| compound | symmetry | case | theory | remark | result | experimental value |
|---|---|---|---|---|---|---|
| MgV2O4 | I41/amd | - | HSE06 | not the ground state | maximum local spin moment 1.677 Bohr magnetons | ordered moment = 0.7 μB (for V, neutron diffraction) |
| Cu2Rh3CoMo2 | C222 | - | PBEsol | doubtful: it relaxed to a cell whose proportions differ from the given one's by over 8% | theoretical bandgap energy 0.00 eV | - |
| anatase TiO2 | I41/amd | Gd substituting for Ti, 1 in 10 | PBEsol | - | theoretical maximum gap around the Fermi energy 2.120 eV; theoretical gap between the highest occupied and lowest unoccupied levels 0.000 eV | undoped TiO2 (anatase, I41/amd): band gap = 3.26 eV |
| Al2Ga3In3Sb8 | Cm | substitutional Si impurity at the Ga site (SiGa) (site 1 of 3), substitution level 1/9 | r²SCAN | - | lattice parameter along the a axis 7.745 Å; lattice parameter b 4.467 Å; lattice parameter c 29.19 Å; ⟨d⟩ from the doped site to its 4 NNs 2.674 Å; ΔV_atom/V_atom 0.373 % | - |
| Al6Cu3Ir | P3m1 | - | r2SCAN+SOC | - | average DOS within approximately ±0.2 eV of the Fermi level 0.161 states/eV per atom | - |
| Al3CoRu2 | Fmmm | substitutional Ga impurity at the Al site (GaAl) (next to 2 Co and 6 Ru), substitution level 1/12 | HSE06 | doubtful: it includes the strain energy of another functional's geometry | substitution energy E_sub 0.73 eV | - |
| triclinic W2La2O9 | - | substitutional Bi impurity at the W site (BiW) (5-fold site), substitution level 1/4 | TASK | - | total spin magnetic moment of the cell 1 Bohr magnetons; maximum local spin moment 0.540 Bohr magnetons | - |
| 4H-zinc(II) sulfide | - | - | BLYP | - | hole eff. mass (directional harmonic avg.) 0.418 mₑ | ZnS (phase not stated): hole mass = 0.59 m_e |